Calculated properties

Measurements on SiO2 (P1) find a volume of 14.74 Å³/atom (diffraction). Within DFT-r2SCAN, SiO₂ [P1] is found to have a cell volume per atom of 17.0 A^3/atom.
Within DFT-r2SCAN, SrBiSe₃ [C2/m] is found to have a cell volume per atom of 33.0 A^3/atom.
Within SCAN+rVV10, YInSSe [R3m] is found to have a cell volume per atom of 27.4 A^3/atom.
Within WC, SrTiIrGa [F4̄3m] is found to have a cell volume per atom of 17.6 A^3/atom.